Crystal  Symmetry  experiment  Theory  Remark  Formation energy per atom [eV/atom]
Ta3WMo2  P4/mmm  -  r2SCAN  -  -0.16
Cu3NiSe4  P-43m  -  HSE06  -  -0.11
Ca4FeNi2C5  C2/m  -  HSE06  not the ground state; doubtful: the cell isn't fully relaxed  -0.16
Cs3Au2I  C2/c  -  PBEsol  -  -0.64
FeSi-type PdGa  -  formation enthalpy -143 kJ/mol (give or take 0.024, by high-temperature direct synthesis calorimetry)  PBEsol  -  -0.70
Ba2La2CuAgO8  Amm2  -  r2SCAN  -  -2.35
ZrAg2In  P4mm  -  PBEsol  -  -0.13
USeO5  P2_1/m  formation enthalpy -1522.2 kJ/mol, or -2.2538 eV/atom (298.15 K)  r2SCAN+D3(BJ)  -  -2.21
CsCdInP2  C2/m  -  PBEsol+D3  doubtful: it includes the strain energy of another functional's geometry  -0.29
MgPtO3  R3c  -  r2SCAN  -  -1.61
CeRh2B2C  I4/mmm  -  PET-OMat-S (machine-learned potential)  -  -0.64
Rb2PdSSe  Cm  -  AM05  doubtful: it includes the strain energy of another functional's geometry  -0.84